Computed values

GGA-PBEsol run on ZnMnS2 (Cm, #8), -1% biaxial strain in the (010) plane finished: cell volume per atom = 19.3 A^3/atom
PET-OMat-S (machine-learned potential) run on CdZnTe2 (P-4m2, #115), +3.6% biaxial strain in the (001) plane finished: cell volume per atom = 33.7 A^3/atom
GGA-PBEsol run on zincblende CdSe (F-43m, #216), at 8 GPa finished: cell volume per atom = 25.1 A^3/atom [expt.: CdSe (P63mc) at ambient pressure: volume 28.05 Å³/atom (diffraction)]
PET-OMat-S (machine-learned potential) run on sigma-Ni2P2O7, -1% biaxial strain in the (001) plane (remark: not the ground state) finished: cell volume per atom = 10.6 A^3/atom [expt.: unstrained Ni2P2O7 (P21/c): volume 10.71 Å³/atom (diffraction)]
GGA-PBE run on CuAu-ordered Ga2AsSb (P-4m2) finished: cell volume per atom = 27.1 A^3/atom
MACE-MPA-0 (machine-learned potential) run on FeGe2SeTe2 (P3m1, #156) (remark: not the ground state) finished: cell volume per atom = 23.5 A^3/atom
r2SCAN meta-GGA run on TaWAs2 (Pmm2) finished: cell volume per atom = 16.7 A^3/atom
GGA-PBE run on NaLaSn2O6 (Fm-3m), at 5 GPa finished: cell volume per atom = 13.1 A^3/atom
r2SCAN meta-GGA run on PbTe (Pm-3m) finished: cell volume per atom = 31.7 A^3/atom [expt.: PbTe (Fm-3m): volume 33.36 Å³/atom (120 K, diffraction)]
SevenNet-0 (machine-learned potential) run on SnGeSi6 (P-42m, #111), at 3 GPa finished: cell volume per atom = 21.3 A^3/atom
DFT-LDA run on ZrHf3O8 (Pmm2, #25) finished: cell volume per atom = 10.6 A^3/atom
MACE-MPA-0 (machine-learned potential) run on CoMn2Li2O8 (C2/m, #12), -2% biaxial strain in the (001) plane finished: cell volume per atom = 10.3 A^3/atom
PET-MAD-S 1.6 (machine-learned potential) run on MgCaF4 (P4/mmm, #123) finished: cell volume per atom = 11.7 A^3/atom
PET-OMAD-S (machine-learned potential) run on SnLiSb (Cmc21, #36) finished: cell volume per atom = 24.3 A^3/atom
PBE+U run on cubic perovskite SnPbO3 (Pm-3m, #221) finished: cell volume per atom = 14.0 A^3/atom [expt.: SnPbO3 (Fd-3m): volume 15.39 Å³/atom (diffraction)]
r2SCAN meta-GGA run on WHfS4 (P-4m2, #115) finished: cell volume per atom = 18.6 A^3/atom